Calculated properties

1. KMnF3 [I4/mcm]: HSE12 (remark: not the ground state) total magnetic moment per atom 1.00 μB per atom
2. magnesium manganese fluoride (MgMnF<sub>6</sub>) [Fm-3m], spins parallel: DFT-HSE06 total magnetic moment per atom 0.38 μB per atom
3. W-Ni compound WNi<sub>7</sub> [Fm-3m], +0.8% uniaxial strain along [111]: DFT (LDA) (remark: doubtful) total magnetic moment per atom 0.00 μB per atom
4. MgCo2O3 [Cmmm]: DFT-PBEsol total magnetic moment per atom 0.56 μB per atom
5. SnFeTh<sub>2</sub>N<sub>2</sub>As<sub>2</sub> [P-4m2]: DFT-r2SCAN total magnetic moment per atom 0.27 μB per atom
6. UPSe [P4/nmm], +0.8% uniaxial strain along [001]: DFT-PBEsol total magnetic moment per atom 0.70 μB per atom [experiment: unstrained UPSe (I4/mmm): saturation moment per atom = 0.3433 μB (5 K, spontaneous moment from easy-axis magnetisation)]
7. calcium manganese oxide (Ca<sub>2</sub>MnO<sub>4</sub>) [I4/mmm], on the lattice of Ca2TaO4: DFT (LDA) total magnetic moment per atom 0.43 μB per atom
8. Ba2RuFeO6 [P4/mmm], P4/mmm order with 33% unlike pairs: DFT-PBEsol total magnetic moment per atom 0.44 μB per atom
9. lead rhodium fluoride (PbRhF<sub>6</sub>) [R-3m], on the lattice of BaRhF6: DFT-HSE06 total magnetic moment per atom 0.12 μB per atom
10. Ni-Pd compound Ni<sub>5</sub>Pd [P4/mmm], spins ferromagnetic: DFT-HSE06 total magnetic moment per atom 0.77 μB per atom
11. Fe-Co-Pt compound FeCoPt<sub>4</sub> [P2<sub>1</sub>/m]: DFT-PBEsol total magnetic moment per atom 0.98 μB per atom
12. Ni6CuGe [P-6m2], +2% uniaxial strain along [1-100]: N12 total magnetic moment per atom 0.14 μB per atom